DFT results

When CoF3 (I4/mcm, #140) is calculated with r²SCAN+U, the atomic volume is 13.8 Å³/atom. Measurements on CoF3 (R-3c) find a volume of 12.09 Å³/atom (diffraction).